Computed values

Ni₂MoSi₂ [P4/mbm, tetragonal]; DFT (PBEsol); DOS near E_F (about ±0.2 eV) 0.154 states/eV per atom; shear modulus (VRH average) 119.4 GPa; E_Hill 305.7 GPa; elastic stiffness c11 420.9 GPa; elastic stiffness c12 141.7 GPa; elastic stiffness c13 142.5 GPa
SnThLi₂Se₄ [P2/m, monoclinic], biaxial ε_∥ = -3%, (001) plane; r2SCAN meta-GGA; longest Li–X distance (X = first-shell neighbor) 2.907 Å; lattice strain Δd/d_0 of the (001) planes 1.861 %
LiO [P4₂/mnm, tetragonal]; DD-RSH-CAM; calculated minimum vertical band gap 9.159 eV; vs measured: LiO (P63/mmc): optical gap = 3.0 eV (powder, 295 K, UV/Vis diffuse reflectance)
GaIr₂TiLa [I4̄m2, tetragonal]; PET-MAD-S 1.6 (machine-learned potential); bulk modulus B_0 127 GPa
BiAgSr [I4₁md, tetragonal], at 4 GPa; MACE-MPA-0 (machine-learned potential) (remark: without LO-TO splitting); maximum zone-center phonon frequency (no LO-TO splitting) 165 cm^-1
Ga₅NAs₄ [I4̄m2, tetragonal]; DFT (PBEsol); calculated band gap 0.00 eV
ordered Al₀.₅Ga₁.₅O₃ [Pc, monoclinic]; r2SCAN meta-GGA; static dielectric constant κ 15.0
Sc₂NO [C2/m, monoclinic]; HSE06 hybrid DFT; DOS near E_F (about ±0.4 eV) 0.226 states/eV per atom
MoWN4 [Pmm2]; DFT (PBEsol); V/N 9.4 Å³/atom
Al2B3N5 [R3m], at 10 GPa; DFT (PBEsol); V/N 7.4 Å³/atom
CuCo₂Nb₃ [P3̄m1, trigonal], +1% [112̄0] uniaxial strain; r²SCAN+rVV10; calculated band gap 0.00 eV
AgSe [C2/m]; DFT (PBEsol); V/N 20.6 Å³/atom
AgY₂Mg [P4/mmm, tetragonal]; DFT-LDA; calculated band gap 0.00 eV
Al₄Ru₅Ti [P4/mmm, tetragonal]; DFT (PBEsol); V/N 13.4 Å³/atom
Zn₄NiPtLa₂ [Amm2, orthorhombic]; PBEsol+DMFT; maximum dynamically screened moment of a d shell in the paramagnetic state 0.032 Bohr magnetons; max. instantaneous d moment 0.929 Bohr magnetons; m*/m_band 1.041
CdFr₂Te₂ [Ibam, orthorhombic]; DFT (PBEsol); lowest q = 0 optical phonon frequency ν_opt (minus sign if imaginary) 30.59 cm^-1; average high-frequency dielectric constant 5.149; n_∞ (orientational average) 2.269
CdHg4Zn3S8 [R3m]; HSE06 hybrid DFT; calculated band gap 1.17 eV
Y₆O [P3̄1m, trigonal]; DFT (PBEsol); bulk modulus B_0 54 GPa
Ag2GaAlSe4 [I-42m]; MACE-MPA-0 (machine-learned potential); bulk modulus B_0 49 GPa
Mg2Si [P-62m]; DFT (PBEsol); DOS near E_F (about ±0.2 eV) 0.244 states/eV per atom; shear modulus (VRH average) 36.81 GPa; E_Hill 91.79 GPa; elastic stiffness c11 117.1 GPa; elastic stiffness c12 29.83 GPa; elastic stiffness c13 36.91 GPa; vs measured: Mg2Si (Fm-3m): shear modulus = 47.6 GPa (single crystal, isotropic average of measured single-crystal elastic constants); Mg2Si (antifluorite, Fm-3m): Young's modulus = 120 GPa
monoclinic Ga₂S₃, at 2 GPa; DFT (PBEsol); calculated band gap 1.83 eV; vs measured: Ga2S3 (Cc) at ambient pressure: band gap = 2.8 eV
NaAlS2 [C2/c]; SCAN (remark: doubtful: it includes the strain energy of another functional's geometry); ΔH_f -1.43 eV per atom
TiMg₂O₄ [C2/m, monoclinic]; OFR2; V/N 11.5 Å³/atom
scheelite NbLaO₄, biaxial ε_∥ = -0.8%, (001) plane; r2SCAN meta-GGA (remark: without LO-TO splitting); maximum zone-center phonon frequency (no LO-TO splitting) 813 cm^-1; vs measured: NbLaO4 (C2/c): highest zone-centre phonon = 803 cm⁻¹ (at room temperature, by Raman spectroscopy, on a polycrystal)